Calculated properties

When P substituting for As (site 2 of 2) in La6GeAs3S2 (space group P-1) (1 in 9) is calculated with r2SCAN, the cell parameter a is 4.326 angstrom, the lattice parameter b is 8.652 angstrom, the unit-cell edge length c is 9.659 angstrom, the average distance from the dopant site to its 6 nearest neighbors is 3.024 angstrom and the volume change per atom is -0.335 %.
We ran r2SCAN on Si substituting for As (site 2 of 3) in Ga7P3As3Sb (space group Imm2) (1 in 6) and found that its cell parameter a is 3.972 angstrom, its lattice parameter b is 3.957 angstrom, its unit-cell edge length c is 39.86 angstrom, its average distance from the dopant site to its 4 nearest neighbors is 2.386 angstrom and its volume change per atom is -0.243 %.
When ScHf3Pt2 (space group Pmc2_1, #26) is calculated with r2SCAN, the cell parameter a is 4.579 angstrom, the lattice parameter b is 8.085 angstrom, the unit-cell edge length c is 6.559 angstrom, the crystallographic density Dx is 13.28 g/cm^3, the average nearest-neighbor distance is 2.671 angstrom and the minimum distance between any two atoms is 2.653 angstrom.
We ran r2SCAN on Se at the Te position (SeTe) (site 2 of 2) in La8Ge3AsTe4 (space group R-3m, #166) (1 of 8 replaced) and found that its cell parameter a is 8.962 angstrom, its unit-cell edge length c is 22.36 angstrom, its average distance from the dopant site to its 6 nearest neighbors is 3.230 angstrom and its volume change per atom is -1.024 %.
When Fe at the Ni position (FeNi) in Y2NiGe3 (space group P6/mmm, #191) (1 of 4 replaced) is calculated with r2SCAN, the cell parameter a is 8.183 angstrom, the unit-cell edge length c is 4.081 angstrom, the average distance from the dopant site to its 3 nearest neighbors is 2.282 angstrom and the volume change per atom is 0.674 %.
When Ge4SSe2Te (space group P4mm, #99) is calculated with PBEsol, the cell parameter a is 3.976 angstrom, the unit-cell edge length c is 11.33 angstrom, the crystallographic density Dx is 5.638 g/cm^3, the average nearest-neighbor distance is 2.609 angstrom and the average nearest-neighbor distance around Ge (CN = 5) is 2.780 angstrom.
When Fe at the Co position (FeCo) (site 3 of 3) in Co3NiSi4 (space group P4/mmm, #123) (8.33% Fe doping) is calculated with PBEsol, the cell parameter a is 3.893 angstrom, the unit-cell edge length c is 5.571 angstrom, the average distance from the dopant site to its 8 nearest neighbors is 2.401 angstrom and the volume change per atom is 0.291 %.
When Cd at the Ag position (CdAg) in Cr2AgSe4 (space group I4_1/amd, #141) (1 of 4 replaced) is calculated with PBEsol, the cell parameter a is 7.466 angstrom, the unit-cell edge length c is 10.54 angstrom, the average distance from the dopant site to its 4 nearest neighbors is 2.576 angstrom and the volume change per atom is 1.269 %.
We ran r2SCAN on vanadium at the W position in TaWGeSi3 (space group P4mm, #99) (1 of 4 replaced) and found that its cell parameter a is 3.258 angstrom, its unit-cell edge length c is 8.063 angstrom, its average distance from the dopant site to its 10 nearest neighbors is 2.638 angstrom and its volume change per atom is -0.591 %.
We ran r2SCAN on Cu2Cr3SbS8 (space group R-3m, #166) and found that its cell parameter a is 7.041 angstrom and its unit-cell edge length c is 17.60 angstrom.
As measured, KCuSe (P63/mmc) has a = 4.18 Å. When KCuSe (space group P6_3/mmc, #194) is calculated with r2SCAN, the cell parameter a is 4.157 angstrom and the unit-cell edge length c is 9.654 angstrom.
When Sb substituting for Bi in CsLiTlBi (space group R3m) (1 in 8) is calculated with r2SCAN, the cell parameter a is 4.919 angstrom, the unit-cell edge length c is 21.56 angstrom, the average distance from the dopant site to its 3 nearest neighbors is 2.801 angstrom and the volume change per atom is -0.488 %.
We ran r2SCAN on La2Rh3Ge (space group P6_3/mmc, #194) and found that its cell parameter a is 5.680 angstrom, its unit-cell edge length c is 8.167 angstrom, its crystallographic density Dx is 9.593 g/cm^3, its average nearest-neighbor distance is 2.756 angstrom and its minimum distance between any two atoms is 2.616 angstrom.
We ran r2SCAN on In at the Si position (InSi) (next to 4 C) in Sn2Si3C2Ge3 (space group I-4m2, #119) (1 of 15 replaced) and found that its cell parameter a is 3.764 angstrom, its unit-cell edge length c is 26.81 angstrom, its average distance from the dopant site to its 4 nearest neighbors is 2.387 angstrom and its volume change per atom is 1.632 %.
We ran r2SCAN on F at the O position (FO) in Ca6Ge2O (space group P2_1/c, #14) (1 of 4 replaced) and found that its cell parameter a is 6.766 angstrom, its lattice parameter b is 7.085 angstrom, its unit-cell edge length c is 11.76 angstrom, its average distance from the dopant site to its 6 nearest neighbors is 2.556 angstrom and its volume change per atom is 2.313 %.
We ran PBEsol on a film with its surfaces parallel to the (001) planes of CdSn4Se5 (approximately 15 Å thick, {100} in cubic notation) and found that its cell parameter a is 4.179 angstrom, its average nearest-neighbor distance is 2.858 angstrom and its thickness excluding van der Waals radii is 11.59 angstrom.